- VOCl (No. 59): r2SCAN+D3(BJ) cell volume per atom 16.3 Å³ per atom; vs measured: volume = 16.44 Å³/atom (diffraction)
- Lu2AsPO8 (I-4m2), +1.6% biaxial strain in the (100) plane: SevenNet-0+D3(BJ) (machine-learned potential) cell volume per atom 12.3 Å³ per atom
- K3MgMn2F9 (P4/mmm): PBE+U cell volume per atom 14.8 Å³ per atom
- ordered MoS₀.₂₅Se₁.₇₅ (No. 156), under biaxial strain of -0.5% in the (0001) plane: GFN1-xTB (tight binding) (remark: doubtful: it relaxed to a cell whose proportions differ from the given one's by over 8%) cell volume per atom 19.8 Å³ per atom
- ordered Sn₀.₁₂₅Ge₀.₆₂₅Si₀.₂₅ (No. 156), P3m1-ordered, unlike-pair fraction 10%: GFN1-xTB (tight binding) cell volume per atom 24.6 Å³ per atom
- Ta₂WSi₆ (No. 21): PBE cell volume per atom 14.2 Å³ per atom
- Zn2InN (Cmcm): revPBE cell volume per atom 17.3 Å³ per atom
- α-GeTe, +1% axial strain in the [112̄0] direction: SCAN cell volume per atom 26.5 Å³ per atom; vs measured: unstrained GeTe (Fm-3m): volume = 27.27 Å³/atom (diffraction)